DFT results

| Formula | Functional | Mean atomic volume [Å³ per atom] | experimental value |
|---|---|---|---|
| huntite-type GdFe3B4O12 | PBEsol | 9.9 | volume = 9.87 Å³/atom (297 K, diffraction) |